Computed values

At the r²SCAN+rVV10 level, Cs2CdSe2 (Ibam, no. 72) shows a volume of 37.8 Å³ per atom.

At the HSEsol level, CsSnBrCl2 (P4/mbm, no. 127) shows a volume of 34.3 Å³ per atom.

At the r²SCAN+rVV10 level, hexagonal BaTiSe3 shows a volume of 25.8 Å³ per atom.

At the r²SCAN level, KLu2SbTe2 (P-3m1, no. 164) shows a volume of 32.2 Å³ per atom.

At the GGA-PBE level, CsAuHg (F-43m) shows a volume of 53.3 Å³ per atom.

According to GGA-PBE, Nb2Re2N3 (P63/mmc, no. 194) has a volume of 11.2 Å³ per atom.

According to r²SCAN, LiTiOF3 (P21, no. 4) has a volume of 10.7 Å³ per atom.

At the r²SCAN level, LaMnGa3 (P4/nmm, no. 129) shows a volume of 20.2 Å³ per atom.

According to r²SCAN, Ti2VAs2 (I4/mmm, no. 139) has a volume of 15.8 Å³ per atom.

In the lab, BiF3 (Fm-3m) shows a volume of 12.09 Å³/atom (295 K, diffraction). At the r²SCAN level, α-BiF3 shows a volume of 11.6 Å³ per atom.

According to r²SCAN+rVV10, ordered In0.2Al0.8As (I-4, no. 82) has a volume of 23.6 Å³ per atom.

According to r²SCAN, Mn6Be7 (R-3m, no. 166) has a volume of 10.3 Å³ per atom.